First-principles data

TiNi2Ga (P4/mmm) was studied in DFT-r2SCAN, where its heat of formation equals -0.42 eV atom⁻¹. Experimentally, TiNi2Ga (Fm-3m) has a formation enthalpy of -170 kJ/mol (298 K, direct reaction calorimetry).

Within DFT-PBEsol, the neutral P vacancy (V<sub>P</sub>) in P<sub>3</sub>SSc<sub>8</sub>Te<sub>3</sub> (R-3m) (30-atom cell) is found to have a N(E) within ~0.4 eV of E<sub>F</sub> of 0.561 states/eV per atom.

Neutral interstitial Ni (Ni<sub>i</sub>) in In<sub>3</sub>La<sub>3</sub>NiPt<sub>2</sub> (P31m) (27-atom cell) was studied in HISS (remark: doubtful: the average over energy may be far from the value at the Fermi level itself, and can even change the other way), where its N(E) within ~0.4 eV of E<sub>F</sub> equals 0.488 states/eV per atom.

Within DFT-PBEsol, Cd<sub>4</sub>S<sub>2</sub>SeTe (Amm2) (remark: doubtful: the gap is so narrow that the bands may be inverted) is found to have an electron band mass of 0.06 m0.

Within DFT-PBEsol, a (010) slab of AlIrLa (about 8 Å thick (on the ordered crystal's own axes), with In for the outermost Al) is found to have a nearest-neighbor distance averaged over all atoms of 2.659 Å, a separation of the outermost nuclei along the surface normal of 6.997 Å and a substituent–host nearest-neighbor distance in the film of 2.720 Å.

Within GW (G0W0@r2SCAN), the (100) surface of InAl2As3 (Pmn21) (6.2 Å film) is found to have a computed VBM–CBM gap of 1.55 eV.

AgCl<sub>6</sub>Rb<sub>2</sub>Rh (P-3m1) was studied in DFT-r2SCAN, where its direction-averaged hole mass m<sub>h</sub> (harmonic mean) equals 2.442 m0.

Within r2SCAN+SOC, Pd6Ag2B (Fm-3m) is found to have a N(E) within ~0.2 eV of E<sub>F</sub> of 0.349 states/eV per atom.